Compound; Space group; Functional; Bulk modulus B [GPa]; lab value
LiIn; #227; MS2; 39; bulk modulus = 39 GPa (NaTl type)
scheelite lithium gadolinium tetrafluoride; -; revPBE+D3; 76; bulk modulus = 76 GPa (Birch-Murnaghan fit)
B1 strontium monoselenide; -; r²SCAN+rVV10; 47; bulk modulus = 46.7 GPa (298 K, isothermal)
orthorhombic CuFe2S3; -; DFT-r2SCAN; 70; bulk modulus = 55.3 GPa (cubanite, single crystal, isothermal, pressure derivative assumed 4, static compression)
zircon-type ZrSiO4; -; BEEF-vdW; 201; bulk modulus = 225 GPa (zircon)
CeCoIn5; #123; r²SCAN+D3; 70; bulk modulus = 78.2 GPa (tetragonal HoCoGa5 type, powder, 295 K, high-pressure x-ray diffraction)
wolframite InTaO4; P2/c; r²SCAN+D3; 192; bulk modulus = 179 GPa (powder, X-ray diffraction under pressure)
inverse spinel magnesium thioindate; #74; MS2; 74; -
Os; P63/mmc; r²SCAN+D3; 441; bulk modulus = 418 GPa (hcp)
C15 Laves phase TaV2; -; PET-OMAD, Reuss's bound at 300 K, on a structure that the potential relaxed and DFT didn't; 174; bulk modulus = 200 GPa (C15, at low temperatures)
CuSe3Br; Pmna; optB88-vdW; 23; -
antifluorite sodium monosulfide; #225; r²SCAN+D3; 33; bulk modulus = 49.4 GPa (antifluorite)